| Compound | Symmetry | System | Theory | Result | experiment |
|---|---|---|---|---|---|
| Ta5WMo6 | Immm | - | EAM (force field) | V/N 16.6 Å3/atom | - |
| Be2ZnSe2Te | I-4m2 | - | evGW0@r2SCAN | calculated energy gap 3.32 eV | - |
| CaRhO6Br | #149 | - | revM11 | calculated minimum vertical band gap 7.736 eV | - |
| ZrTe | P63mc | - | PET-OMat-S (machine-learned potential) | V/N 28.8 Å3/atom | ZrTe (P-6m2): volume = 23.68 Å³/atom (diffraction) |
| SnS | P21/m | +2% biaxial strain in the (001) plane | optB88-vdW | calculated minimum vertical band gap 0.845 eV | unstrained SnS (alpha-SnS, orthorhombic Pnma): smallest direct gap = 1.3 eV (single crystal, 300 K, spectroscopic ellipsometry) |
| HgCd2SSe2 | Cm | - | LDA | VRH shear modulus G 16.32 GPa; VRH Young's modulus 44.82 GPa; Poisson's ratio from the Hill-averaged bulk and shear moduli 0.373; longitudinal sound velocity vl (polycrystalline) 3.550 km s⁻¹; transverse sound velocity vt of the polycrystalline aggregate 1.597 km s⁻¹; elastic Debye temperature θD 179.6 K | - |
| rock-salt plutonium antimonide | - | +2.25% biaxial strain in the (001) plane, other dimensions held | LDA | near-Fermi-level density of states (DOS, window half-width ≈ 0.2 eV) 4.877 states/eV per atom; mean Fermi speed 0.587 10⁵ m/s; spin polarization near the Fermi level 97.45 %; maximum atom-resolved spin moment 4.816 μB; strain energy per atom 17.17 meV atom⁻¹; mean biaxial stress (tension positive) 3.888 GPa | unstrained PuSb (NaCl type, Fm-3m): ordered moment = 0.75 μB (for Pu, ferromagnetic phase) |
| LiLaPt2Al2 intermetallic | #164 | - | PET-MAD-S 1.6 (machine-learned potential) | formation energy -1.04 eV per atom | - |
| CsPbSiO3F | #187 | - | r2SCAN-L | V/N 20.1 Å3/atom | - |
| In6As5Sb | #156 | - | MACE-MPA-0+D3(BJ) (machine-learned potential) | elastic constant C44 15.88 GPa; Poisson's ratio from the Hill-averaged bulk and shear moduli 0.346; Vickers hardness predicted by an empirical model 2.793 GPa; longitudinal sound velocity vl (polycrystalline) 3.775 km s⁻¹; transverse sound velocity vt of the polycrystalline aggregate 1.831 km s⁻¹; elastic Debye temperature θD 197.7 K | - |
| K2Na3Br5 | C2/m | - | SevenNet-l3i5+D3(BJ) (machine-learned potential) | VRH shear modulus G 9.46 GPa; VRH Young's modulus 24.31 GPa; Poisson's ratio from the Hill-averaged bulk and shear moduli 0.285; longitudinal sound velocity vl (polycrystalline) 3.229 km s⁻¹; transverse sound velocity vt of the polycrystalline aggregate 1.770 km s⁻¹; elastic Debye temperature θD 188.9 K | - |
| TaW7 intermetallic | #139 | - | r²SCAN | elastic constant C33 521.5 GPa; elastic constant C44 137.3 GPa; Poisson's ratio from the Hill-averaged bulk and shear moduli 0.294; longitudinal sound velocity vl (polycrystalline) 5.141 km s⁻¹; transverse sound velocity vt of the polycrystalline aggregate 2.779 km s⁻¹; elastic Debye temperature θD 365.6 K | - |